Simulation summary

r2SCAN meta-GGA run on SrNi2Mn2O8 [R-3] finished: largest spin moment on one atom = 1.630 μB
RPBE run on SrHfRu₄Si₄ [C2/m], +1.6% equibiaxial strain in (010) finished: computed band gap = 0.0 eV
SCAN run on HfZrWN₃ [P3m1] finished: density of states within about 0.2 eV of the Fermi level = 0.403 states/eV per atom
Stillinger-Weber (force field) run on Cd₂ZnS₂Se [Imm2], under uniaxial strain of -1.2% in the [010] direction finished: energy relative to the unstrained cell = 1.015 meV/atom, uniaxial stress, positive in tension = -1.105 GPa
DFT (PBEsol) run on CsCl-type ruthenium monosilicide finished: volume = 12 Å³ per atom
DFT (PBEsol) run on Sn₂HfTe₄Se₂, 2D sheet, at the lattice parameters of Sn₂GeTe₄Se₂ finished: work function = 5.1 eV
DFT (PBE) run on Ta3NbTi2C6 [C2], at 5 GPa finished: density of states within about 0.4 eV of the Fermi level = 0.309 states/eV per atom
LAK run on ordered SnS₀.₅Se₀.₅ [R3̄m], -1.5% equibiaxial strain in (112̄0) finished: energy relative to the unstrained cell = 3.643 meV/atom, mean in-plane stress, positive in tension = -1.432 GPa
SevenNet-l3i5 (machine-learned potential) run on ZnTe [F-43m], -3% biaxial strain in the (110) plane, other dimensions held finished: energy relative to the unstrained cell = 19.03 meV/atom, mean in-plane stress, positive in tension = -3.648 GPa
PET-MAD-S 1.6 (machine-learned potential) run on AuScPb₂ [Fm3̄m] finished: volume = 24 Å³ per atom
GFN1-xTB (tight binding) run on ordered W₀.₇₅Mo₀.₂₅S₂ [Imm2], under uniaxial strain of -2% in the [100] direction finished: hole mass (harmonic mean over directions) = 0.774 m_e, energy relative to the unstrained cell = 4.132 meV/atom, uniaxial stress, positive in tension = -3.962 GPa
r2SCAN meta-GGA run on fluorite TiO2 [Fm-3m] finished: computed smallest direct gap = 2.227 eV [experimental value: TiO2 (anatase, I41/amd): smallest direct gap = 3.98 eV (experiment quoted from earlier work)]